Calculated properties

tetragonal CuF4Sr (I4/mcm), manganese substitutional on copper, 1-in-4 replacement by DD-RSH-CAM (remark: doubtful) -> calculated widest gap near the Fermi level 9.000 eV
sillimanite (Al2O5Si), iron substitutional on silicon, 1-in-4 replacement by N12 (remark: doubtful) -> calculated widest gap near the Fermi level 2.672 eV [experiment: undoped Al2O5Si (Pnma): band gap 9.1 eV (single crystal, XPS valence edge plus core-level electron energy loss onset)]
SnGeSe2, neutral Ge vacancy (site 1 of 2) in a sheet, 32-atom cell by HISS (remark: doubtful: the k-mesh, or the interpolation on it, may be too coarse) -> calculated widest gap near the Fermi level 0.870 eV
monoclinic CO8Rb3V (Cm) by DD-RSH-CAM -> calculated widest gap near the Fermi level 7.350 eV, calculated gap between filled and empty levels 7.350 eV
triclinic Al7GaSb8 (P1) by HSE -> calculated widest gap near the Fermi level 1.638 eV, calculated gap between filled and empty levels 1.638 eV
trigonal Se2Te4W3 (P3m1), indium substitutional on tungsten (site 2 of 3), 1-in-12 replacement by vdW-DF3-opt2 (remark: doubtful) -> calculated widest gap near the Fermi level 0.506 eV
In6TeS3Se2 (P3m1) by HSE06+D3(BJ) -> calculated widest gap near the Fermi level 0.821 eV, calculated gap between filled and empty levels 0.821 eV
zinc-blende GaN (F-43m), Cl substituting for N, 1 in 16 by GGA-PBEsol -> calculated widest gap near the Fermi level 1.216 eV, calculated gap between filled and empty levels 0.000 eV [experiment: undoped GaN (zincblende, F-43m): band gap 3.3 eV (low temperature)]
chalcopyrite AgInTe2, hafnium substitutional on silver, 1-in-10 replacement by DD-r2SCANH -> calculated widest gap near the Fermi level 0.764 eV [experiment: undoped AgInTe2 (I-42d): band gap 0.95 eV (photoconductivity)]
cubic C2N4Si (Pn-3m) by HSE -> calculated widest gap near the Fermi level 5.586 eV, calculated gap between filled and empty levels 5.586 eV
monoclinic Al2NbO8Ta (Cm) by HSE -> calculated widest gap near the Fermi level 5.232 eV, calculated gap between filled and empty levels 5.232 eV
Ruddlesden-Popper Sr2TiO4 (I4/mmm), Y substituting for Sr, 1 in 10 by r2SCAN+D3(BJ)-ATM -> calculated widest gap near the Fermi level 2.771 eV, calculated gap between filled and empty levels 0.000 eV [experiment: undoped Sr2TiO4 (I4/mmm): band gap 3.5 eV (powder, UV-Vis against BaSO4)]
rhombohedral SSe5Zn6 (R3), gallium substitutional on zinc (site 4 of 4), 1-in-24 replacement by HSE (remark: doubtful: the moment doesn't fit the electron count, so bands are partly filled on this k-mesh) -> calculated widest gap near the Fermi level 1.963 eV, calculated gap between filled and empty levels 0.000 eV, net spin moment of the cell 0.750 μB, largest spin moment on one atom 0.213 μB
β-BiCsS2 (P21/c) by HSE -> calculated widest gap near the Fermi level 2.347 eV, calculated gap between filled and empty levels 2.347 eV [experiment: band gap 1.43 eV (β, CsSbS2 type)]
Mo2S2SeTe, arsenic substitutional on sulfur (site 2 of 2) in a sheet, 12.5% As doping by r2SCAN+rVV10 -> calculated widest gap near the Fermi level 1.153 eV, calculated gap between filled and empty levels 0.239 eV
hexagonal Br3CoFr (P63/mmc) by HSEsol -> calculated widest gap near the Fermi level 2.520 eV, calculated gap between filled and empty levels 2.520 eV, largest spin moment on one atom 2.642 μB
ZnMoO4 (C2/m), neutral Kr interstitial, 24-atom cell by GGA-PBEsol -> calculated widest gap near the Fermi level 3.079 eV, calculated gap between filled and empty levels 3.079 eV [experiment: undoped ZnMoO4 (P2/c): band gap 3.17 eV (powder, diffuse reflectance)]
wurtz-stannite AgCd2GaS4, germanium substitutional on sulfur (site 1 of 3), 1-in-16 replacement by GW (G0W0@r2SCAN) (remark: doubtful) -> calculated widest gap near the Fermi level 1.013 eV [experiment: undoped AgCd2GaS4 (orthorhombic, Pmn21): optical gap 2.15 eV (300 K)]
Ag2MnGeS4 (I-4) by GGA-PBEsol -> calculated widest gap near the Fermi level 0.856 eV, calculated gap between filled and empty levels 0.856 eV
monoclinic CaO8SrU2 (P2/m), neutral vacancy on the uranium sublattice (site 1 of 2), supercell of 24 atoms by r²SCAN (remark: doubtful) -> calculated widest gap near the Fermi level 1.488 eV
rhombohedral Mn3PtS8 (R-3m) by r2SCAN+rVV10 -> calculated widest gap near the Fermi level 0.347 eV, calculated gap between filled and empty levels 0.347 eV
TiAuAl (F-43m) by r2SCAN0 -> calculated widest gap near the Fermi level 1.861 eV, calculated gap between filled and empty levels 1.861 eV
SrB6 (Pm-3m) by HSE -> calculated widest gap near the Fermi level 0.456 eV, calculated gap between filled and empty levels 0.456 eV [experiment: band gap 1.15 eV (cubic hexaboride, single crystal, ARPES)]
rhombohedral BaH2Ni3O10V2 (R-3m), iron substitutional on nickel, 1-in-6 replacement by HSE (remark: not the ground state) -> calculated widest gap near the Fermi level 2.314 eV, calculated gap between filled and empty levels 2.314 eV, net spin moment of the cell 14 μB, largest spin moment on one atom 3.495 μB
CsCuS (Cmcm), P substituting for S, 1 in 12 by r2SCAN+rVV10 -> calculated widest gap near the Fermi level 1.262 eV, calculated gap between filled and empty levels 0.320 eV
rhombohedral Ga2SSe (R-3m) by GW (G0W0@r2SCAN) -> calculated widest gap near the Fermi level 2.298 eV, calculated gap between filled and empty levels 2.298 eV
trigonal Cd4S3Se (P3m1) by DFT-LDA -> calculated widest gap near the Fermi level 0.606 eV, calculated gap between filled and empty levels 0.606 eV
scheelite-type CaMoO4, barium substitutional on calcium, 1-in-8 replacement by DD-RSH-CAM -> calculated widest gap near the Fermi level 6.562 eV, calculated gap between filled and empty levels 6.562 eV [experiment: undoped CaMoO4 (tetragonal scheelite, I41/a): band gap 3.79 eV (powder, UV-vis diffuse reflectance)]
monoclinic Ga2O3, calcium substitutional on gallium (4-fold site), 1-in-12 replacement by HSE12 -> calculated widest gap near the Fermi level 2.331 eV, calculated gap between filled and empty levels 2.231 eV, net spin moment of the cell 1 μB, largest spin moment on one atom 0.761 μB [experiment: undoped Ga2O3 (C2/m): band gap 4.9 eV (bulk)]
orthorhombic LiMnO4P (Cmcm), neutral vacancy on the oxygen sublattice (3-fold site), supercell of 28 atoms by DD-r2SCANH (remark: not the ground state) -> calculated widest gap near the Fermi level 6.125 eV, calculated gap between filled and empty levels 6.125 eV, net spin moment of the cell 20 μB, largest spin moment on one atom 4.645 μB
tetragonal Al2MgO4 (I41/amd), manganese substitutional on magnesium, 1-in-4 replacement by rSCAN -> calculated widest gap near the Fermi level 3.605 eV, calculated gap between filled and empty levels 3.605 eV
monoclinic S3TeZn4 (Cm), neutral vacancy on the tellurium sublattice (site 1 of 2), supercell of 32 atoms by HSE -> calculated widest gap near the Fermi level 1.951 eV, calculated gap between filled and empty levels 1.951 eV